Simulation summary

PW91 run on V6GeSi (Pm-3), neutral Si-on-Ge antisite, 32-atom cell finished: total spin moment m_s of the cell = 0.001 Bohr magnetons, maximum spin magnetic moment on a single atom = 0.000 Bohr magnetons
PET-OMAD-S (machine-learned potential) run on zinc-blende SiGe (F-43m) finished: polycrystalline longitudinal sound velocity = 5.926 km s⁻¹, transverse wave speed c_T in a polycrystalline solid = 3.427 km s⁻¹, θ_D from the mean sound velocity = 409.2 K
PBE run on OsFe3B4 (Pm, No. 6) finished: a-axis length = 4.101 Å, b-axis length = 2.956 Å, c-axis lattice parameter = 5.672 Å, calculated density = 9.684 g/cm^3, mean nearest-neighbour distance = 1.976 Å, lattice angle β of the conventional cell = 90.05 °
PET-OMat-S (machine-learned potential) run on orthorhombic PtGe finished: ΔE_f = -0.46 eV per atom; vs expt.: formation enthalpy -91 kJ/mol (by direct synthesis calorimetry)